When Sc₂MgO₄ in Fd3̄m, no. 227 is calculated with a hybrid's calculation of manganese's light (HSE06 ΔSCF on r2SCAN+U's structure, scaled to measurement), the Mn²⁺ photoluminescence (PL) energy is 2.46 eV. When olivine-type CdLiPO₄ is calculated with a hybrid's calculation of manganese's light (HSE06 ΔSCF on r2SCAN+U's structure, scaled to measurement), the Mn²⁺ photoluminescence (PL) energy is 2.12 eV. We ran a hybrid's calculation of manganese's light (HSE06 ΔSCF on r2SCAN+U's structure, scaled to measurement) on MgAl2S4 in C2221 (ion: Mn2+) and found that its Mn²⁺ photoluminescence (PL) energy is 2.15 eV. When CdCs₃Br₄Cl in I4/mcm, no. 140 is calculated with a hybrid's calculation of manganese's light (HSE06 ΔSCF on r2SCAN+U's structure, scaled to measurement), the Mn²⁺ photoluminescence (PL) energy is 2.25 eV.